crystal, symmetry, case, functional, remark, result, measured
HfPtGa, P-6m2, -, PBEsol+SOC, -, volume 16 A^3/atom, -
Li2CaTiO4, I-42m, -, HSE, -, theoretical energy band gap 6.4 eV, -
Sr4Te2BrCl3, Cm, -, r2SCAN+D3(BJ), -, highest zone-center phonon frequency of the computed cell 188.2 cm⁻¹; excess enthalpy over a mechanical mixture of P-3m1 Sr2TeBr2 and P-3m1 Sr2TeCl2 5.329 meV/atom, -
Zr2NbRh, P4/mmm, -, HSE, -, density of states within about 0.2 eV of the Fermi energy 0.795 states/eV per atom; mean Fermi velocity ⟨vF⟩ 4.238 10⁵ m/s, -
Sn3Ge2Te10, P-3m1, -, rVV10, -, D_calc 6.243 g/cm3; mean NN distance 3.061 Å; a-axis length 4.422 Å; average Te-site bond length (first coordination sphere) 3.096 Å, -
HfZrSe2Te2, Pm, -, r2SCAN+D3(BJ), -, lowest zone-center optical phonon frequency (negative if imaginary) 67.74 cm⁻¹, -
Ca4AsSe2Cl, I4/mmm, -, r²SCAN, doubtful, harmonic average of the effective mass of holes over crystal directions 0.615 m₀, -
Ni2SiO4, Fd-3m, "+3% (111) biaxial strain, out-of-plane dimension fixed", GGA-PBEsol, -, max. atomic spin moment ms 1.585 μB; ΔE vs. the undeformed cell 24.07 meV/atom; avg. in-plane stress (+ = tension) 13.06 GPa, "unstrained Ni2SiO4 (Pnma): ordered moment = 2.03 μB (for Ni, 2 K, neutron powder diffraction)"
Hf4AlP, I422, -, WC, -, density of states within about 0.2 eV of the Fermi energy 0.407 states/eV per atom, -
Al4PN2Sb, Pm, -, HSE, -, density of states within about 0.2 eV of the Fermi energy 0.097 states/eV per atom, -
double perovskite Ba2LuSbO6, -, -, r2SCAN+D3(BJ), -, "lowest zone-center optical phonon frequency (negative if imaginary) 69.39 cm⁻¹; orientationally averaged electronic relative permittivity εr,∞ 4.026; directionally averaged long-wavelength refractive index 2.006; birefringence Δn (ne − no) 0.000", -
BaInPdCd, R3m, -, r2SCAN+SOC, -, density of states within about 0.2 eV of the Fermi energy 0.618 states/eV per atom; mean Fermi velocity ⟨vF⟩ 4.508 10⁵ m/s, -
WMoRhAg, Pmmm, -, DFT-LDA, -, volume 15 A^3/atom, -
SrPb2SnO, P4/mmm, -, vdW-DF-cx, without LO-TO splitting, highest Γ-point phonon frequency 342 cm⁻¹, -
CaNi2Al, R-3m, keeping the CaNi2Ga lattice, GGA-PBEsol, -, "ρab (phonon-limited, 300 K) 7.723 μΩ·cm; 300 K lattice-scattering resistivity along c 36.26 μΩ·cm; total EPC strength λ 0.278; 300 K electron mean free path 9.704 nm", -
CaN6, P21/m, -, r2SCAN+SOC, -, electron effective mass 1.22 m₀, -